DFT-LDA gives the indium copper sulfide InCuS [Cmme, orthorhombic] a formation enthalpy of -0.03 eV atom⁻¹. GFN1-xTB (tight binding) predicts that GeSi3C3Sn [P3m1] (-0.8% uniaxial strain along [11-20]) has a mean atomic volume of 14.3 Å³ per atom. GGA-PBEsol gives CuAlO2 [I-42d] (+0.8% biaxial strain in the (001) plane) a lattice parameter a of 4.550 Å, a c of 8.436 Å, a density of 4.661 g/cm3, an average nearest-neighbour interatomic distance of 1.856 Å, a distance from oxygen to the closest atom in its first coordination shell of 1.775 Å and a longest O bond length in the first coordination shell of 1.775 Å. When unstrained CuAlO2 (delafossite, R-3m) is measured, the density is 5.06 g/cm³. rev-vdW-DF2 predicts that the nickel titanium chloride NiTiCl6 [R3, rhombohedral] (-1.5% biaxial strain in the (0001) plane) has a mean atomic volume of 21.5 Å³ per atom. HSE03 gives a 2D slab of SnBiSbSe4 a calculated minimum direct band gap of 1.067 eV. PBE+D3(BJ) gives MoSeTe [P63mc, hexagonal] (-1.6% biaxial strain in the (0001) plane) a calculated minimum direct band gap of 1.180 eV. PET-MAD-S 1.6 (machine-learned potential) predicts that SrAl4 [I4/mmm] (+3% uniaxial strain along [001]) has a mean atomic volume of 22.4 Å³ per atom. MS2 predicts that B2 PdCu (remark: doubtful) has a density of states within about 0.2 eV of the Fermi energy of 0.695 states/eV per atom. PET-OMAD-S (machine-learned potential) predicts that CdHg3STe3 [Pmm2] (+0.75% uniaxial strain along [100]) has a ΔE vs. the undeformed cell of 0.197 meV atom⁻¹ and a uniaxial normal stress (compression negative) of 0.264 GPa. PET-OMAD-S (machine-learned potential) predicts that MgAg2SnS4 [I-4] has a C44 of 22.84 GPa. r2SCAN+rVV10 predicts that CdSnO2 [P4mm] has a calculated minimum direct band gap of 1.225 eV. GGA-PBEsol predicts that the indium aluminum nitride In5Al3N8 [C2/m, monoclinic] (+1% biaxial strain in the (010) plane, other dimensions held) has a hole eff. mass (directional harmonic avg.) of 0.684 m_e, a ΔE vs. the undeformed cell of 3.173 meV atom⁻¹ and an average in-plane normal stress (+ tensile, − compressive) of 4.764 GPa. GGA-PBEsol predicts that 2H-AlP (+3% uniaxial strain along [11-20]) has a lowest optical-branch frequency at the BZ center (negative for an imaginary mode) of 98.54 1/cm and an average ε_∞ of 8.434. Measurements on unstrained AlP (zinc-blende, F-43m) find an electronic permittivity of 7.5. GGA-PBEsol gives the magnesium zinc oxide MgZn4O5 [I-4m2, tetragonal] (at 2.5 GPa) a mean atomic volume of 11.6 Å³ per atom. PET-MAD-S 1.6 (machine-learned potential) gives δ′-Ti2N (-1.6% biaxial strain in the (001) plane) a ΔE vs. the undeformed cell of 8.483 meV atom⁻¹ and an average in-plane normal stress (+ tensile, − compressive) of -6.983 GPa. CHGNet 0.3.0 (machine-learned potential) gives InY2AlN4 [P3m1] (+0.5% biaxial strain in the (0001) plane) a ΔE vs. the undeformed cell of 0.350 meV atom⁻¹ and an average in-plane normal stress (+ tensile, − compressive) of 0.696 GPa. r2SCAN+rVV10 gives GeSb2S4 [R3m] (-0.5% uniaxial strain along [0001]) (remark: doubtful: the gap is so narrow that the bands may be inverted) a hole eff. mass (directional harmonic avg.) of 1.441 m_e. r²SCAN gives CuNbO3 [R-3c] (+1% biaxial strain in the (0001) plane) a calculated minimum direct band gap of 0.441 eV. As measured, unstrained CuNbO3 (C2/m) has a smallest direct gap of 2.09 eV (powder, diffuse reflectance). GGA-PBEsol gives the yttrium nickel silicide YNi2Si2 [I4/mmm, tetragonal] (+2.25% biaxial strain in the (001) plane, other dimensions held) a density of states within about 0.2 eV of the Fermi energy of 0.597 states/eV per atom, a ΔE vs. the undeformed cell of 14.10 meV atom⁻¹ and an average in-plane normal stress (+ tensile, − compressive) of 6.651 GPa. PET-OMat-S (machine-learned potential) predicts that Ge3Hf3N8 [C2, monoclinic] (remark: without LO-TO splitting) has a top zone-centre optical mode of 831 1/cm. PBEsol+U gives the tungsten molybdenum oxide W2MoO9 [P-3m1, trigonal] (+3.6% biaxial strain in the (0001) plane) a calculated VBM–CBM gap of 0.28 eV. GGA-PBE gives the cadmium magnesium oxide CdMg3O4 [Pm, monoclinic] a mean atomic volume of 13.5 Å³ per atom. PET-OMat-S (machine-learned potential) gives SnGe3 [P3m1] (-0.8% biaxial strain in the (0001) plane) a ΔE vs. the undeformed cell of 1.249 meV atom⁻¹ and an average in-plane normal stress (+ tensile, − compressive) of -0.941 GPa. PET-OMAD-S (machine-learned potential) gives the cadmium magnesium sulfide CdMgS2 [R3m, rhombohedral] a lowest optical-branch frequency at the BZ center (negative for an imaginary mode) of 57.83 1/cm.